Within r2SCAN, RhPtZnGa in No. 47 is found to have an electron-phonon resistivity at 300 K of 8.5 μΩ cm.
Within AM05, CdHOBr in No. 186 (ε<sub>biax</sub> = +4.5% in the (0001) plane) is found to have an average electronic part of the relative permittivity of 4.324, a n<sub>∞</sub> (orientational average) of 2.079 and a birefringence n<sub>∥</sub> − n<sub>⊥</sub> relative to the optic axis of -0.059.
Within MACE-MPA-0 (machine-learned potential), CaAuSi in No. 129 is found to have an elastic stiffness c44 of 31.53 GPa, a ν (Hill average) of 0.311, a v<sub>L</sub> (polycrystal) of 3.977 km/s, a transverse elastic wave velocity in the polycrystal of 2.081 km/s and a Debye characteristic temperature from elastic data of 246.8 K.
Within HSE12, HfRhPdAg in No. 47 (remark: without LO-TO splitting) is found to have a maximum zone-center phonon frequency (no LO-TO splitting) of 221 cm^-1.
Sc<sub>4</sub>InN<sub>5</sub> in No. 87 was studied in PBEsol, where its electron band mass equals 0.55 m_e.
Cd<sub>3</sub>Zn<sub>3</sub>S<sub>2</sub>Se<sub>4</sub> in No. 156 was studied in PBEsol, where its bulk modulus equals 60 GPa.
cubic antiperovskite Ca<sub>3</sub>SnO (uniaxial strain ε = -3% along [111]) was studied in r2SCAN0, where its calculated band gap E<sub>g</sub> equals 1.21 eV.
InAl<sub>5</sub>As<sub>6</sub> in No. 21 was studied in PBEsol (remark: doubtful), where its electron band mass equals 0.32 m_e.
wurtzite GaAs in P63mc (-1.5% biaxial strain in the (11-20) plane) was studied in HSE06, where its (11-20) out-of-plane strain equals 0.865 %.
Within HSE06+D3(BJ), TiPtS<sub>4</sub> in No. 164 (keeping the TiPtSe<sub>4</sub> lattice) is found to have a calculated E<sub>g</sub> (direct) of 0.894 eV.
Mg2CdZn2Se5 in R3m (+1% biaxial strain in the (0001) plane) was studied in PBEsol, where its calculated band gap E<sub>g</sub> equals 1.10 eV.
TiPtO<sub>4</sub> in No. 109 was studied in HSE06, where its ΔH<sub>f</sub> equals -1.84 eV per atom.
AuCu<sub>4</sub> in No. 87 was studied in MS-B86bl, where its volume per atom equals 12.6 Å3/atom.
Within HSE06, CaSr<sub>3</sub>S<sub>4</sub> in No. 123 is found to have a calculated E<sub>g</sub> (direct) of 3.399 eV.
Within SOGGA11-X, P<sub>2</sub>SSe<sub>2</sub> in No. 12 is found to have a calculated E<sub>g</sub> (direct) of 2.457 eV.
Cu<sub>2</sub>GaAlSe<sub>4</sub> in No. 121 was studied in r2SCAN (remark: without LO-TO splitting), where its maximum zone-center phonon frequency (no LO-TO splitting) equals 365 cm^-1.
Within GAM, Na2CN2 in C2/m (remark: without LO-TO splitting) is found to have a maximum zone-center phonon frequency (no LO-TO splitting) of 2106 cm^-1.
W<sub>3</sub>Ti in No. 223 was studied in PET-OMAD-S (machine-learned potential) (remark: without LO-TO splitting), where its maximum zone-center phonon frequency (no LO-TO splitting) equals 298 cm^-1.
VZr2Se2S4 in C2/m was studied in HSE06+D3(BJ) (remark: doubtful: the cell isn't fully relaxed), where its total magnetic moment per atom equals 0.11 μ_B/atom.
Within r2SCAN, TaRhPt2 in P4/mmm is found to have a volume per atom of 15.2 Å3/atom.
Within HSE06, Sn<sub>2</sub>Te<sub>3</sub> in No. 166 is found to have a calculated band gap E<sub>g</sub> of 0.00 eV.
rutile IrO<sub>2</sub> (uniaxial strain ε = -3% along [001]) was studied in r2SCAN, where its volume per atom equals 10.5 Å3/atom. In the lab, unstrained IrO2 (P42/mnm) shows a volume of 10.68 Å³/atom (diffraction).
Within PBEsol, InSb-IV in Cmcm (+2.4% uniaxial strain along [100], other dimensions held) is found to have a softest optical mode frequency at q = 0 (negative if unstable) of 17.05 cm^-1.
Within r2SCAN, AlSc3Ru2 in P4/mmm is found to have a volume per atom of 17.4 Å3/atom.
Within MACE-MPA-0 (machine-learned potential), Ta<sub>2</sub>CSi in No. 31 is found to have a ΔH<sub>f</sub> of -0.34 eV per atom.
Within PBEsol+SOC, LuInOSe<sub>2</sub> in No. 129 is found to have an electron band mass of 0.12 m_e.
Within r2SCAN+rVV10, Ge<sub>5</sub>Se<sub>6</sub> in No. 12 (remark: doubtful: it includes the strain energy of another functional's geometry) is found to have a ΔH<sub>f</sub> of -0.17 eV per atom.
Within mBEEF, Ba<sub>2</sub>ZnCd in No. 123 is found to have a N(E) within ~0.2 eV of E<sub>F</sub> of 0.779 states/eV per atom and an average Fermi velocity of 5.259 10⁵ m/s.
NaCd<sub>2</sub>AlSe<sub>3</sub>S in No. 8 was studied in r2SCAN+D4 (remark: doubtful: it includes the strain energy of another functional's geometry), where its ΔH<sub>f</sub> equals -1.02 eV per atom.
Within PET-OMAD-S (machine-learned potential), Te₂SeSO₈ in #8 is found to have a volume per atom of 15.2 Å3/atom.
Within r2SCAN, SbInS<sub>3</sub> in No. 161 is found to have a lattice parameter along the a axis of 6.934 Å, a lattice parameter c of 18.34 Å, a crystal density of 4.341 g/cm3, an average nearest-neighbour interatomic distance of 2.542 Å and a mean bond length at the In site for 6-fold coordination of 2.662 Å.
LaYO<sub>4</sub> in No. 8 was studied in r2SCAN+D3(BJ), where its calculated band gap E<sub>g</sub> equals 4.13 eV.